Calculated properties

compound & space group & system & functional & volume [Å³/atom] & measured \\
\hline
Au & - & - & r²SCAN & 17.6 & volume 16.88 Å³/atom (293 K, diffraction) \\
TiTaWMo & Cmm2 & -1.6% biaxial strain in the (010) plane & GGA-PBE & 16.3 & - \\
ScTaNb$_{2}$Mn$_{2}$ & Imm2 & at 15 GPa & GGA-PBEsol & 14.8 & - \\
In$_{4}$P$_{2}$AsSb & P$\bar{4}$m2 & - & GFN1-xTB (tight binding) & 28.7 & - \\